Simulation summary

* Nb2Bi2SrO9 [Cmc21, No. 36]: HSE06+D3 unit cell dimension a 24.571 Å, cell parameter along the b axis 5.500 Å, c lattice constant 5.504 Å; vs experiment: a = 25, b = 5.506, c = 5.506 Å (diffraction, on the paper's own axes)
* La2O2Te [I4/mmm]: optB86b-vdW unit cell dimension a 4.113 Å, c lattice constant 12.996 Å; vs experiment: a = 4.123, c = 13.096 Å (diffraction)
* BaCuSF [P4/nmm]: GGA-PBEsol unit cell dimension a 4.035 Å, c lattice constant 8.962 Å; vs experiment: a = 4.123, c = 9.033 Å
* AlFe3 [Fm-3m, No. 225]: vdW-DF-cx unit cell dimension a 5.678 Å; vs experiment: a = 5.78 Å (DO3, quoted for 25-35 at.% Al)
* Tb2Ba3P4S16 [Pbcn, No. 60]: PBE0 unit cell dimension a 19.325 Å, cell parameter along the b axis 10.393 Å, c lattice constant 12.744 Å; vs experiment: a = 19.113, b = 10.261, c = 12.616 Å (293 K, diffraction, on the paper's own axes)
* FeB-type MnB [Pnma]: optB86b-vdW unit cell dimension a 5.421 Å, cell parameter along the b axis 2.973 Å, c lattice constant 4.098 Å; vs experiment: a = 5.539, b = 2.962, c = 4.127 Å (single crystal, 295 K, single-crystal X-ray diffraction, on the paper's own axes)
* D024 Pd3Zr: HSEsol unit cell dimension a 5.580 Å, c lattice constant 9.181 Å; vs experiment: a = 5.612, c = 9.235 Å
* VEuO4 [I41/amd, No. 141]: rVV10 unit cell dimension a 7.317 Å, c lattice constant 6.453 Å; vs experiment: a = 7.237, c = 6.367 Å (zircon)
* In2Li2GeS6 [Cc, No. 9]: vdW-DF2 unit cell dimension a 12.643 Å, cell parameter along the b axis 7.280 Å, c lattice constant 12.619 Å, angle β between lattice vectors a and c 110.40 °; vs experiment: a = 12.165, b = 7.084, c = 12.131 Å (single crystal, 296 K, single-crystal diffraction, on the paper's own axes)
* pyrite-type RhSe2: GGA-PBEsol unit cell dimension a 5.989 Å; vs experiment: a = 5.964 Å (C2)
* InTiNi2 [Fm-3m, No. 225]: r²SCAN unit cell dimension a 6.066 Å; vs experiment: a = 6.099 Å (Cu2MnAl type)
* rhombohedral Bi2Se3 [R-3m, No. 166]: r²SCAN unit cell dimension a 4.165 Å, c lattice constant 30.196 Å; vs experiment: a = 4.14, c = 28.701 Å (rhombohedral, 300 K, hexagonal setting, powder XRD)
* hexagonal InSc3 [P63/mmc, No. 194]: optB88-vdW unit cell dimension a 6.362 Å, c lattice constant 5.192 Å; vs experiment: a = 6.421, c = 5.183 Å (D0_19)
* CuCa2O3 [Immm, No. 71]: r²SCAN+U unit cell dimension a 3.242 Å, cell parameter along the b axis 3.776 Å, c lattice constant 12.183 Å; vs experiment: a = 3.259, b = 3.779, c = 12.239 Å (diffraction, on the paper's own axes)
* orthorhombic ZnSb [Pbca, No. 61]: HSE06+D3 unit cell dimension a 6.087 Å, cell parameter along the b axis 7.641 Å, c lattice constant 8.000 Å; vs experiment: a = 6.205, b = 7.746, c = 8.103 Å (orthorhombic ZnSb, 300 K, powder XRD, on the paper's own axes)
* CdI2-type TiCl2: SCAN unit cell dimension a 3.619 Å, c lattice constant 6.069 Å; vs experiment: a = 3.561, c = 5.875 Å
* Sn3HgCs2Se8 [P212121, No. 19]: vdW-DF2 unit cell dimension a 8.281 Å, cell parameter along the b axis 13.259 Å, c lattice constant 19.408 Å; vs experiment: a = 7.92, b = 12.666, c = 18.538 Å (293 K, diffraction, on the paper's own axes)
* Ba2GaSe4 [P21/c]: PBE0 unit cell dimension a 13.290 Å, cell parameter along the b axis 6.472 Å, c lattice constant 20.910 Å, angle β between lattice vectors a and c 104.21 °; vs experiment: a = 13.239, b = 6.431, c = 20.643 Å (single crystal, single-crystal X-ray diffraction, on the paper's own axes)
* B3 BeS: revPBE unit cell dimension a 4.909 Å; vs experiment: a = 4.86 Å (sphalerite, powder)
* Sn4As3 [R-3m]: r²SCAN+rVV10 unit cell dimension a 4.092 Å, c lattice constant 36.103 Å; vs experiment: a = 4.09, c = 36.06 Å (laitakarite type)
* GaDy4SbS9 [Aea2, No. 41]: LAK unit cell dimension a 13.632 Å, cell parameter along the b axis 14.065 Å, c lattice constant 14.304 Å; vs experiment: a = 13.476, b = 13.81, c = 14.011 Å (293 K, diffraction, on the paper's own axes)
* Fe2BP3O12 [P63/m, No. 176]: HSEsol unit cell dimension a 8.020 Å, c lattice constant 7.379 Å; vs experiment: a = 8.031, c = 7.409 Å (293 K, diffraction)
* α-Al2SrO4: B3LYP unit cell dimension a 5.195 Å, cell parameter along the b axis 8.907 Å, c lattice constant 8.538 Å, angle β between lattice vectors a and c 93.53 °; vs experiment: a = 8.447, b = 8.816, c = 5.163 Å (diffraction, on the paper's own axes)
* CrP4 [C2/c]: r²SCAN0 unit cell dimension a 5.185 Å, cell parameter along the b axis 10.926 Å, c lattice constant 6.043 Å, angle β between lattice vectors a and c 111.96 °; vs experiment: a = 5.191, b = 10.76, c = 5.771 Å (on the paper's own axes)